How well do first-principles methods describe Sr2Zn3As2O2 (I4/mmm)?

Lattice constant c: calculated: HSE06 19.03 Å; PBEsol 18.66 Å | lab: 18.918 Å
Lattice constant a: calculated: HSE06 4.1 Å; PBEsol 4.061 Å | lab: 4.095 Å